HfZrGe2O8 in #119 by DFT (PBEsol) → ε∞ (isotropic average) 4.446, mean long-wavelength refractive index 2.108, birefringence (ne − no) 0.118
TaNb2Mo5 in I4/mmm by PET-OMat-S (machine-learned potential) → C44 59.76 GPa, ν (Hill average) 0.347, vL (polycrystal) 5.553 km s⁻¹, vt (polycrystal) 2.689 km s⁻¹, elastic Debye temperature θD 352.5 K
Rb4AlGa3Si2Ge2 in #44, uniaxial strain ε = +0.8% along [001] by DFT (PBEsol) (remark: without LO-TO splitting) → maximum zone-center phonon frequency (no LO-TO splitting) 424 cm⁻¹
Sc4BS3 in #65 by PET-MAD-S 1.6 (machine-learned potential) → E_form -1.8 eV atom⁻¹
CdIn2HfO6 in #146 by DFT (PBEsol) → harmonic mean of the directional hole effective masses 1.445 mₑ, GH 53.56 GPa, VRH Young's modulus 144.6 GPa, C11 269.2 GPa, C12 152.8 GPa
ordered Mg1.5Zn0.5Ag in #65 by PET-OMat-S (machine-learned potential) → volume per atom 18 Å³/atom
Cu3YAl2O6 in #12 by DFT (PBEsol) → bulk elastic modulus 156 GPa
ordered MgSe0.4Te0.6 in #119, uniaxial strain ε = -0.8% along [001] by HSEsol → calculated minimum direct energy gap 2.946 eV
A15 Nb3Ge, uniaxial strain ε = -1.5% along [001] by HISS+SOC → calculated E_gap 0.0 eV [lab value: unstrained Nb3Ge (Pm-3n): band gap 0 eV (a metal, no gap)]
MgZn4SeTe4 in #160, under an applied pressure of 2 GPa by r2SCAN meta-GGA → volume change -3.713 %
Hg6ZnS2Se5 in #160 by DFT (PBEsol) → lowest ω_opt(Γ) (< 0 if imaginary) 14.50 cm⁻¹
SrLa2PbO6 in R-3 by PBEsol0 → calculated E_gap 4.6 eV
Cd6Zn2SSe7 in #156, ε_biax = +4.5% in the (0001) plane by rev-vdW-DF2 → calculated E_gap 0.4 eV
K3ScNb2O8 in #164 by MACE-MPA-0 (machine-learned potential) → GH 23.70 GPa, VRH Young's modulus 59.29 GPa, C11 89.40 GPa, C12 27.80 GPa, C13 8.21 GPa, C33 91.23 GPa
wolframite-type MgWO4 in #13, shear strain of +2.25% between the [100] and [010] directions by PET-OMat-S+D3(BJ) (machine-learned potential) → total energy per atom referenced to zero strain 1.141 meV per atom, shear stress τ 1.448 GPa
SO3 in #62 by r2SCAN meta-GGA → calculated minimum direct energy gap 1.412 eV
ZrSi5C4Ge2 in P3m1 by DFT (PBEsol) → volume per atom 14 Å³/atom
LiTaIrAl in F-43m, +4.5% biaxial strain in the (001) plane, other dimensions held by HSE06 hybrid DFT → calculated minimum direct energy gap 1.849 eV
FrCs3I4 in #65 by TASK (remark: doubtful) → effective mass of electrons 0.45 mₑ
ordered WSi0.75Ge1.25 in #44 by r2SCAN meta-GGA → distance from germanium to the furthest atom in its first coordination sphere 2.751 Å
InSnO3 in #162 by rVV10 → effective mass of electrons 0.18 mₑ
CdHgO2 in Pmmn by optB88-vdW (remark: doubtful: the cell and its end members may not have kept one structure) → ΔE_mix vs. Pnma HgO and Pnma CdO 62.59 meV per atom
Cu2CaSiS4 in #121 by DFT-LDA → E_form -1.0 eV atom⁻¹
LuNbSe4 in #13 by DFT (PBEsol) → volume per atom 23 Å³/atom